Computed values

Ta2NbAsB2 (Amm2) / r²SCAN+D3(BJ) / volume 14 Å³ per atom
CoNi3Cu2 (P3m1) / r2SCAN meta-GGA / volume 11 Å³ per atom
Al2O3 (R3m) / r2SCAN meta-GGA / volume 9 Å³ per atom [expt.: Al2O3 (R-3c): volume 8.48 Å³/atom (diffraction)]
BiCuOTe (P4/nmm) / PET-OMAD-S (machine-learned potential) / volume 19 Å³ per atom
Ti3RuCN3 (Pmm2) / r2SCAN meta-GGA / volume 10 Å³ per atom
CuY3N (Pm-3m) / DFT (PBEsol) / volume 21 Å³ per atom
AuPt2Zn (I-4m2) / r2SCAN meta-GGA / volume 15 Å³ per atom
Ta2Ni (Fmmm) / N12 / volume 15 Å³ per atom [expt.: Ta2Ni (I4/mcm): volume 15.69 Å³/atom (diffraction)]
SnPtS2Se2 (P3m1) / r²SCAN+rVV10 / volume 23 Å³ per atom
Ba4Sn3O10 (I4/mmm) / r2SCAN meta-GGA / volume 15 Å³ per atom
ZnSnTe2 (R-3m) / HSE06 hybrid DFT / volume 28 Å³ per atom
MgZn3S2Te2 (C2), -0.8% uniaxial strain along [100] / PET-OMat-S (machine-learned potential) / volume 25 Å³ per atom
Zn3CoN (P4/mmm), -1% uniaxial strain along [001] / SCAN+rVV10 / volume 12 Å³ per atom
Ca2SSe (R-3m) / r2SCAN meta-GGA / volume 25 Å³ per atom
Sr2Sn3O8 (C2/m) / HSE06 hybrid DFT / volume 15 Å³ per atom
CaYZn2Ga4 (Amm2) / r2SCAN meta-GGA / volume 19 Å³ per atom